Simulation summary

Fe2Ru9Cu in P4/mmm by DFT (PBEsol) => average volume per atom 12.7 Å3/atom
fct CoPt, +1.5% biaxial strain in the (001) plane by MEAM (force field) => average volume per atom 13.6 Å3/atom; vs experiment: unstrained CoPt (P4/mmm): volume 13.34 Å³/atom (diffraction)
HfRh4In2Si in P4/mmm, +2% biaxial strain in the (001) plane by DFT (PBEsol) => average volume per atom 15.6 Å3/atom
Ga2Al3P5 in R3m, +1.2% uniaxial strain along [11-20] by DFT (PBEsol) => average volume per atom 20.4 Å3/atom
Hf5Ge3 in P63/mcm, -0.5% biaxial strain in the (0001) plane by PET-OMat-S (machine-learned potential) => average volume per atom 19.1 Å3/atom
LaMn3O4 in Pm-3n by DFT (r2SCAN) => average volume per atom 12.7 Å3/atom
HfTaW2C4 in C2/m, -0.8% biaxial strain in the (001) plane by OFR2 => average volume per atom 10.9 Å3/atom
Na2Ba2UO2S4 in P-1, +2.4% uniaxial strain along [001] by hybrid DFT (HSE06) => average volume per atom 23.7 Å3/atom; vs experiment: unstrained Na2Ba2UO2S4 (P-1): volume 22.92 Å³/atom (100 K, diffraction)
Ni2NbGe2 in I4/mmm by PET-OMat-S (machine-learned potential) => average volume per atom 14.2 Å3/atom
Hf2PtSe6 in R-3 by r²SCAN+D3(BJ) => average volume per atom 24.1 Å3/atom
SmNiRuGe2 in I-4m2 by PBEsol+U (remark: doubtful: the cell isn't fully relaxed) => average volume per atom 17.6 Å3/atom
Fe3Pd3Pt2 in Pmmm by EAM (force field) => average volume per atom 13.4 Å3/atom
FeAg8 in I4/mmm by EAM (force field) => average volume per atom 16.6 Å3/atom
LaTaN2O in Fmmm by PET-MAD-S 1.6+D3(BJ) (machine-learned potential) => average volume per atom 13.0 Å3/atom
Cd2CrAl3O8 in R-3m by hybrid DFT (HSE06) => average volume per atom 10.7 Å3/atom
CdAsI in P21/m, +3% biaxial strain in the (001) plane by DFT-LDA => average volume per atom 31.4 Å3/atom
Y3Se2 in R-3m by DFT (r2SCAN) => average volume per atom 26.7 Å3/atom
RhCoRu2Ni2 in Cm, at 4 GPa by DFT (PBEsol) => average volume per atom 11.8 Å3/atom
LaCo4B in P6/mmm, spins ferromagnetic by DFT (PBEsol) => average volume per atom 12.4 Å3/atom
Sc3Au2Si4 in C2/m by DFT (r2SCAN) => average volume per atom 17.4 Å3/atom
W2C in P-31m, -2% biaxial strain in the (11-20) plane by DFT (PBEsol) => average volume per atom 12.1 Å3/atom
MnGeN2 in P63/mmc by hybrid DFT (HSE06) => average volume per atom 10.6 Å3/atom
Sn3O4 in P21/c, -3% biaxial strain in the (100) plane by r²SCAN+rVV10 => average volume per atom 15.5 Å3/atom
NiPtAgCuTi4 in Pmm2 by DFT (PBEsol) => average volume per atom 14.5 Å3/atom
CdZnTe2 in Pna21 by DFT (PBEsol) => average volume per atom 30.7 Å3/atom
Sr2CuF6 in Cmce, +0.5% uniaxial strain along [100] by PET-OMat-S (machine-learned potential) => average volume per atom 15.5 Å3/atom; vs experiment: unstrained Sr2CuF6 (Cmce): volume 14.88 Å³/atom (diffraction)
BaZrSe3 in I4/mcm by DFT (PBEsol) => average volume per atom 27.4 Å3/atom
BaCdPt in P4/nmm by DFT (r2SCAN) => average volume per atom 27.4 Å3/atom
CoAl2Ge2 in C2/m by DFT (r2SCAN) => average volume per atom 15.4 Å3/atom
In2AlN3 in P3m1 by DFT (r2SCAN) => average volume per atom 13.8 Å3/atom
monoclinic HfO2 in P21/c, -1.5% biaxial strain in the (001) plane by PET-OMAD-S (machine-learned potential) => average volume per atom 11.2 Å3/atom; vs experiment: unstrained HfO2 (P21/c): volume 11.53 Å³/atom (diffraction)
TiMnFePt in F-43m, +2.25% biaxial strain in the (001) plane by rVV10 => average volume per atom 14.4 Å3/atom